{"formula": "Ba2SeTe", "sg": "P4/mmm", "xc": "PBEsol", "cell volume per atom [Å³ per atom]": 38.8}
{"formula": "2H-tungsten disulphide", "case": "(0001) biaxial strain, ε = +0.75%", "xc": "GFN1-xTB (tight binding)", "remark": "doubtful: it relaxed to a cell whose proportions differ from the given one's by over 8%", "cell volume per atom [Å³ per atom]": 17.3, "lab value": "unstrained WS2 (P63/mmc): volume 17.68 Å³/atom (diffraction)"}
{"formula": "MnSi4", "sg": "I4/mmm", "xc": "PET-OMat-S (machine-learned potential)", "cell volume per atom [Å³ per atom]": 14.8}
{"formula": "GaAl3P2As2", "sg": "Pmm2", "case": "under 6 GPa", "xc": "r2SCAN", "cell volume per atom [Å³ per atom]": 20.3}
{"formula": "RuPt", "sg": "Pm-3m", "xc": "TM", "cell volume per atom [Å³ per atom]": 14.6}
{"formula": "aluminium niobate", "sg": "Cmmm", "case": "-1.5% uniaxial strain parallel to [100]", "xc": "r2SCAN", "cell volume per atom [Å³ per atom]": 10.2}
{"formula": "HP-bismuth trioxide", "xc": "r2SCAN", "cell volume per atom [Å³ per atom]": 16.0, "lab value": "Bi2O3 (P-421c): volume 16.91 Å³/atom (diffraction)"}
{"formula": "Zr3PtS4Se4", "sg": "P3m1", "xc": "r2SCAN+D3(BJ)", "cell volume per atom [Å³ per atom]": 23.2}
{"formula": "Ti3MoWAl", "sg": "I4/mmm", "xc": "r2SCAN", "cell volume per atom [Å³ per atom]": 16.0}
{"formula": "PtSnTe3S", "sg": "P3m1", "case": "+1% uniaxial strain parallel to [11-20]", "xc": "r2SCAN+rVV10", "cell volume per atom [Å³ per atom]": 26.3}
{"formula": "ZrIrAgAl", "sg": "F-43m", "xc": "SevenNet-l3i5 (machine-learned potential)", "cell volume per atom [Å³ per atom]": 16.8}
{"formula": "gold monochloride", "sg": "I4_1/amd", "xc": "r2SCAN", "cell volume per atom [Å³ per atom]": 25.7}
{"formula": "InGaSSe2", "sg": "Cc", "xc": "HSE06", "cell volume per atom [Å³ per atom]": 26.9}
{"formula": "Al4GeHfO10", "sg": "Amm2", "xc": "SevenNet-0+D3(BJ) (machine-learned potential)", "cell volume per atom [Å³ per atom]": 10.6}
{"formula": "hexagonal titanium diboride", "xc": "PBEsol", "cell volume per atom [Å³ per atom]": 8.4, "lab value": "volume 8.55 Å³/atom (diffraction)"}
{"formula": "BaIn2O4", "sg": "Fd-3m", "case": "under 1.5 GPa", "xc": "PBEsol", "cell volume per atom [Å³ per atom]": 15.8, "lab value": "BaIn2O4 (P21/c) at ambient pressure: volume 14.68 Å³/atom (diffraction)"}